Formula; Symmetry; Case; Functional; Remark; Result; lab value
K₂TaO₃(OH); Cm; -; r²SCAN; -; B0 68 GPa; -
BaCu2GeP3; P42/mmc; -; r²SCAN; -; average volume per atom 20.0 A^3/atom; -
Li₂VIO₇; P1; -; r²SCAN+U; -; calculated band gap 1.53 eV; -
Fr₂KYCl₆; Fm3̄m; -; r²SCAN+rVV10; -; magnetic moment per atom 0.00 μB per atom; -
GaCrS3; Pnma; -; GGA-PBE; -; "maximum local magnetic moment 2.67 μ_B; magnetization 0.00 T; energy change from FM to the most stable non-FM ordering -12 meV per magnetic atom"; -
Zr3Nb7C3; P4/mmm; -; r²SCAN; -; "density 7.65 g/cm^3; E_hull (compound itself excluded from the hull) 34 meV atom⁻¹; cohesive energy 6.97 eV per atom; Fermi-level density of states 0.83 per eV per atom"; -
TlLaSe₂; P3̄m1; -; HSE; -; magnetic moment per atom 0.00 μB per atom; -
manganese thiochromite; C2/m; -; r²SCAN+rVV10; -; "density 3.97 g/cm^3; E_hull (compound itself excluded from the hull) 21 meV atom⁻¹; cohesive energy 4.41 eV per atom"; -
Tl₂SiOF₄; P4/mbm; -; r²SCAN; -; magnetic moment per atom 0.00 μB per atom; -
Zn₃Bi₂; Ia3̄; spin polarisation off; r²SCAN; -; "density 7.50 g/cm^3; cohesive energy 1.61 eV per atom; Fermi-level density of states 0.212 per eV per atom"; -
Fe2CuSi; F-43m; -; r²SCAN; -; magnetic moment per atom 0.00 μB per atom; -
KCrCl3; C2/c; -; r²SCAN+U+rVV10; -; average volume per atom 24.0 A^3/atom; -
Sr₂H₃; P6₃/mmc; -; r²SCAN; -; calculated band gap 0.00 eV; -
CoGa₂Se₄; I4̄; -; r²SCAN; -; "density 5.10 g/cm^3; E_hull (compound itself excluded from the hull) -21 meV atom⁻¹; cohesive energy 3.54 eV per atom"; -
Mg2HfO4; Fd-3m; -; r²SCAN+U; -; average volume per atom 11.4 A^3/atom; -
CsPaSe3; Cmcm; -; r²SCAN+rVV10; -; average volume per atom 33.3 A^3/atom; -
LiTiBO₄; I4̄; -; r²SCAN; -; "density 2.86 g/cm^3; E_hull (compound itself excluded from the hull) 80 meV atom⁻¹; cohesive energy 6.21 eV per atom"; -
delafossite copper gallium oxide; -; -; r²SCAN+rVV10; -; calculated band gap 1.32 eV; band gap = 2.55 eV (powder, optical absorption)
CsAuCl₃; C2/m; -; r²SCAN+rVV10; -; average volume per atom 30.4 A^3/atom; CsAuCl3 (Fm-3m): volume = 28.61 Å³/atom (diffraction)
ScAuSi; P6̄2m; -; r²SCAN; -; formation energy per atom -0.80 eV per atom; -
siegenite (Ni₂CoS₄); -; -; GGA-PBE; -; average volume per atom 14.8 A^3/atom; -
SrMn4Bi3Te2; P-6m2; -; r²SCAN; the magnetic order is undecided; magnetic moment per atom 1.70 μB per atom; -
Ni2CoTeO6; R3; transition: Curie; r²SCAN fit to orders; -; Curie-Weiss temperature from energy mapping -55 K; -
SbBO₄; I4₁/a; -; r²SCAN; -; formation energy per atom -1.65 eV per atom; -
CoThI₅Br; P2₁; -; r²SCAN+U; -; average volume per atom 47.5 A^3/atom; -
NiGeSe; P2₁3; -; GGA-PBE; -; average volume per atom 16.7 A^3/atom; -
FeSeBr; Pca21; -; r²SCAN+rVV10; -; calculated Eg (direct) 0.82 eV; -
GeSi₂O₆; P4₃2₁2; -; r²SCAN; -; calculated Eg (direct) 5.48 eV; -
ScMg₅Au₄; R3̄m; spin polarisation off; r²SCAN; -; "density 8.55 g/cm^3; cohesive energy 3.23 eV per atom; Fermi-level density of states 0.37 per eV per atom"; -
Na₅TbW₄O₁₆; I4₁/a; -; r²SCAN+rVV10; -; average volume per atom 13.9 A^3/atom; -
ScMnBi₂; Pmma; -; r²SCAN; -; "density 8.19 g/cm^3; E_hull (compound itself excluded from the hull) 87 meV atom⁻¹; cohesive energy 3.32 eV per atom; Fermi-level density of states 0.33 per eV per atom"; -
YCo₂Ga₃; P6/mmm; -; r²SCAN; -; average volume per atom 15.5 A^3/atom; -